DFT results

| Crystal | Symmetry | Functional | Calculated band gap E_g [eV] | expt. |
|---|---|---|---|---|
| YBr3 | R-3 | DFT-HSE06 | 5.1 | - |
| SbPO4 | P2_1/m | DFT-HSE06 | 5.5 | - |
| eulytine (Bi4Si3O12) | - | DD-r2SCANH with spin-orbit coupling | 5.8 | optical gap = 4.35 eV (single crystal, transmission cut-off wavelength) |
| ZnTl2Te2 | P-4m2 | HSE06+D3 | 0.0 | - |